DFT results

With HSEsol, we obtain for antifluorite magnesium stannide (Fm-3m, cubic) an atomic volume of 25.3 Å3/atom. Experimentally, it has a volume of 25.80 Å³/atom (diffraction).

With LAK, we obtain for CdI2-type VCl2 (P-3m1) an atomic volume of 22.4 Å3/atom.

With BLYP, we obtain for scheelite zirconium germanate an atomic volume of 11.1 Å3/atom. Measurements on it find a volume of 10.41 Å³/atom (diffraction).

Calculations on trirutile zinc tantalate with PBE+D3 yield an atomic volume of 11.6 Å3/atom. Experimentally, ZnTa2O6 (Pbcn) has a volume of 11.32 Å³/atom (diffraction).